Calculated properties

corundum-type Ga2O3 | LDA (remark: doubtful: it includes the strain energy of another functional's geometry) | energy of formation: -2.19 eV per atom [observed: Ga2O3 (C2/m): formation enthalpy -255.8 kcal/mol (298 K, combustion)]
Li-Sc-Ga compound LiSc2Ga2 (P4/mbm) | PET-MAD-S 1.6 (machine-learned potential) | energy of formation: -0.52 eV per atom
lanthanum platinum bismuth antimonide (La4Pt4Bi3Sb) (P-43m) | GGA-PBEsol | energy of formation: -1.05 eV per atom
ScBiAlGaO6 (R3) | MACE-MPA-0 (machine-learned potential) | energy of formation: -2.47 eV per atom
strontium titanium nickel antimonide (SrTiNi2Sb2) (R3m) | MACE-MPA-0 (machine-learned potential) | energy of formation: -0.62 eV per atom
TiGeSi (C2/c) | GGA-PBEsol | energy of formation: -0.57 eV per atom
CaYAsS (P4/mmm) | SevenNet-l3i5 (machine-learned potential) | energy of formation: -1.81 eV per atom
CsGeBr2Cl (Cm) | PET-OMat-S (machine-learned potential) | energy of formation: -1.35 eV per atom
ordered In0.5Ga0.5Te (I222) | GGA-PBE | energy of formation: -0.25 eV per atom
SrZrIn6 (P4/mmm) | GGA-PBE | energy of formation: -0.25 eV per atom
cerium lanthanum telluride (CeLaTe6) (Amm2) | PBE+D3(BJ) | energy of formation: -1.05 eV per atom
cobalt tungsten phosphide (CoWP) (Pnma) | GGA-PBEsol | energy of formation: -0.54 eV per atom
CsRb3Pd2Bi2As2 (Amm2) | GGA-PBE | energy of formation: -0.44 eV per atom
Nb8C3N3 (C222) | SCAN (remark: doubtful: it includes the strain energy of another functional's geometry) | energy of formation: -0.87 eV per atom
ordered Sn0.375Si0.375Ge0.25 (Cm) | SCAN | energy of formation: 0.21 eV per atom
D023 ZrAl3 (I4/mmm) | GGA-PBEsol | energy of formation: -0.51 eV per atom [observed: formation enthalpy -206.4 kJ/mol, or -0.5348 eV/atom (D023 tetragonal (tI16), 298 K, solution calorimetry in liquid Al)]
TaW2MoN4 (P3m1) | PET-MAD-S 1.6 (machine-learned potential) | energy of formation: -0.53 eV per atom
ordered Mg0.5Zn0.5O (C2/m) | r²SCAN | energy of formation: -2.26 eV per atom
wurtzite ZnS | PET-MAD-S 1.6+D3(BJ) (machine-learned potential) | energy of formation: -1.06 eV per atom [observed: ZnS (F-43m): formation enthalpy -205.98 kJ/mol (298 K, more stable of two crystalline forms)]
ordered Sn0.5Ge0.5O2 (I41md) | MACE-MPA-0+D3(BJ) (machine-learned potential) | energy of formation: -1.87 eV per atom
Pt2SSe2Te (Cm) | GGA-PBE (remark: doubtful: it includes the strain energy of another functional's geometry) | energy of formation: -0.35 eV per atom
ordered Sn0.5Si0.25Ge0.25O2 (P1) | r2SCAN+D3(BJ)-ATM | energy of formation: -1.91 eV per atom
Mo3ReS5Te2Se (Pm) | LDA (remark: doubtful: it includes the strain energy of another functional's geometry) | energy of formation: -0.67 eV per atom
Zr3CN2 (P6322) | r²SCAN (remark: doubtful: it includes the strain energy of another functional's geometry) | energy of formation: -1.58 eV per atom
ordered InAs0.6Sb0.4 (Imm2) | MACE-MPA-0 (machine-learned potential) | energy of formation: -0.18 eV per atom
B11 ZrAg (P4/nmm) | PET-OMat-S (machine-learned potential) | energy of formation: -0.14 eV per atom
ordered GeS0.2Se0.4Te0.4 (Cm) | GGA-PBEsol | energy of formation: -0.19 eV per atom
tavorite-type FeSO4F (C2/c) | r²SCAN (remark: not the ground state) | energy of formation: -1.72 eV per atom
defect chalcopyrite ZnAl2Se4 | GGA-PBE | energy of formation: -0.83 eV per atom
NbSSe (P63mc) | LDA (remark: doubtful: it includes the strain energy of another functional's geometry) | energy of formation: -1.10 eV per atom
titanium chromium phosphide (TiCrP) (P-62m) | LDA (remark: doubtful: it includes the strain energy of another functional's geometry) | energy of formation: -1.07 eV per atom
Bi3Sb3Se3TeS5, isolated sheet | GGA-PBEsol | energy of formation: -0.27 eV per atom